PET-OMAD-S (machine-learned potential) run on YInK2I6 (R3, no. 146) finished: B0 = 12 GPa
r2SCAN run on AuCdF5 (P-1, no. 2) finished: B0 = 29 GPa
r2SCAN run on GaSeO (P1, no. 1) (remark: doubtful: the k-mesh, or the interpolation on it, may be too coarse) finished: B0 = 67 GPa
LDA run on Laves phase Bi2K finished: B0 = 39 GPa
MACE-MPA-0 (machine-learned potential) run on AlSc4SiNO8 (P21/c, no. 14) finished: B0 = 144 GPa
PET-OMat-S (machine-learned potential) run on GaPt6W (P4/mmm, no. 123) finished: B0 = 225 GPa
PBEsol run on CuFeAg2As2O8 (P-4, no. 81) finished: B0 = 60 GPa
PBEsol run on Mo5Zr (Cmmm, no. 65) finished: B0 = 238 GPa
PET-OMat-S (machine-learned potential) run on RuPd2CoGe8 (C2, no. 5) finished: B0 = 115 GPa
HSE06 run on MnFe2Si3 (Cmmm) (remark: doubtful) finished: B0 = 85 GPa
r2SCAN run on AgCo2Mg6 (P-3m1, no. 164) finished: B0 = 55 GPa
r2SCAN run on Ni2IrTiGe2 (P4mm, no. 99) finished: B0 = 194 GPa
MACE-MPA-0 (machine-learned potential) run on Zn2PtGe (P63/mmc, no. 194) finished: B0 = 117 GPa
PBEsol run on AlCoPt (P-62m, no. 189) finished: B0 = 189 GPa
HSE06 run on TiNi6Ge (P4/mmm) finished: B0 = 212 GPa
r2SCAN run on MgCs2I4 (P21/m, no. 11) finished: B0 = 7 GPa
MACE-MPA-0 (machine-learned potential) run on Pd2Co3Ni2 (C2/m, no. 12) finished: B0 = 188 GPa
r2SCAN run on PbK2As2 (Ibam, no. 72) finished: B0 = 19 GPa
PET-OMAD-S (machine-learned potential) run on ZnAg2GeSe3Te (Ama2, no. 40) finished: B0 = 52 GPa
Stillinger-Weber (force field) run on Cd3Zn2S3Te2 (I-4m2) finished: B0 = 65 GPa
MACE-MPA-0 (machine-learned potential) run on AlNi6Co5 (Immm, no. 71) finished: B0 = 199 GPa
r2SCAN run on PdAgZnIn (F-43m) finished: B0 = 119 GPa
PBEsol run on Pd4MnSc5 (P4/mmm, no. 123) finished: B0 = 117 GPa
PET-OMat-S (machine-learned potential) run on Ca3PbSe4 (Imma) finished: B0 = 48 GPa
PET-OMat-S (machine-learned potential) run on L21 AlCo2Zr, on the lattice of ZrCo2Ga finished: B0 = 155 GPa
PET-OMat-S+D3(BJ) (machine-learned potential) run on wurtzite-derived Mg2SbN3 (Cmc21) finished: B0 = 118 GPa
SevenNet-l3i5 (machine-learned potential) run on MoP2 (C2/m, no. 12) finished: B0 = 171 GPa; vs lab value: MoP2 (Cmc21): bulk modulus 238 GPa (equation-of-state fit to compression data)
PBEsol run on NiTe2 (Pa-3, no. 205), on the lattice of PdTe2 finished: B0 = 46 GPa; vs lab value: unstrained NiTe2 (P-3m1): bulk modulus 53.3 GPa (synchrotron powder XRD at room temperature)
PBEsol run on RbKCs2Se6 (Cm, no. 8) finished: B0 = 15 GPa
SevenNet-0 (machine-learned potential) run on VSi4C4Sn (Cm, no. 8) finished: B0 = 165 GPa
r2SCAN run on Sn2Ir2Mg (P-3m1, no. 164) finished: B0 = 140 GPa
PBEsol run on AlZn2LiSe4 (I-4, no. 82) finished: B0 = 53 GPa